| compound | symmetry | system | theory | remark | result | experiment |
|---|---|---|---|---|---|---|
| orthorhombic Ti2NbPd | #65 | - | HSEsol | - | calculated bandgap energy 0.00 eV | - |
| NaMnSe2 | I-4m2 | - | GGA-PBEsol | - | average volume per atom 22.6 A^3/atom | - |
| Co2WSi3 | P-4m2 | - | HSE06 hybrid DFT | - | calculated min. direct gap 0.911 eV; reciprocal of the direction-averaged inverse hole effective mass 0.348 m₀; G_VRH 116.0 GPa; VRH-averaged elastic modulus E 296.9 GPa; C11 409.9 GPa; C12 108.2 GPa | - |
| monoclinic V2S5 (vanadium(V) sulfide) | #15 | - | GGA-PBEsol | without LO-TO splitting | maximum zone-center phonon frequency (no LO-TO splitting) 403 cm^-1 | - |
| tetragonal BeAg2TiSe4 | #82 | at 3 GPa | GGA-PBEsol | - | average volume per atom 21.6 A^3/atom | - |
| Ba2Zn3 | Immm | - | DFT-LDA | doubtful: it relaxed to a cell whose proportions differ from the given one's by over 8% | average volume per atom 25.7 A^3/atom | - |
| monoclinic Lu2HfO5 | #15 | on the lattice of Lu2TiO5 | GGA-PBEsol | - | lowest optical phonon frequency at Γ (imaginary shown as negative) 58.01 cm^-1 | - |
| monoclinic CdTa2O6 (cadmium metatantalate) | #12 | - | r2SCAN meta-GGA | - | average of the 6 shortest interatomic distances from the Cd site 2.340 Å | - |
| orthorhombic Hf2CuAl | #38 | - | LDA (VWN) | - | near-Fermi-level density of states (DOS, window half-width ≈ 0.2 eV) 1.058 states/eV per atom; mean Fermi velocity ⟨vF⟩ 2.676 10⁵ m/s | - |
| tetragonal Cd2GeSe4 | #121 | +2.4% biaxial strain in the (001) plane, other dimensions held | r2SCAN+D3(BJ)-ATM | - | calculated min. direct gap 1.753 eV | - |
| orthorhombic Ru2Ge | #71 | - | AM05 | - | average volume per atom 14.1 A^3/atom | - |
| CoPt2Al4 | R-3m | +2.4% biaxial strain in the (0001) plane | r2SCAN meta-GGA | - | length of lattice vector a 4.269 Å; lattice parameter c 19.99 Å; volumetric mass density 8.793 g/cm3; mean nearest-neighbor separation 2.526 Å; smallest first-neighbour distance of cobalt 2.526 Å; largest Co–ligand distance in the first coordination shell 2.947 Å | - |
| zircon-type lanthanum orthovanadate | - | - | WC | - | calculated bandgap energy 3.15 eV | LaVO4 (P21/c): optical gap = 3.4 eV (roughly, from a Tauc plot that assumes an indirect gap, at room temperature, by diffuse reflectance, on a polycrystal) |
| cubic Li3VTe4 | #215 | - | PET-MAD-S 1.6 (machine-learned potential) | - | lowest optical phonon frequency at Γ (imaginary shown as negative) 25.42 cm^-1 | - |
| Sr2FeAgO6 | R-3 | - | AM05 | doubtful: it includes the strain energy of another functional's geometry | E_f -1.62 eV per atom | - |
| tetragonal Ti3Zn | #139 | - | PET-OMat-S (machine-learned potential) | - | lowest optical phonon frequency at Γ (imaginary shown as negative) 166.7 cm^-1 | - |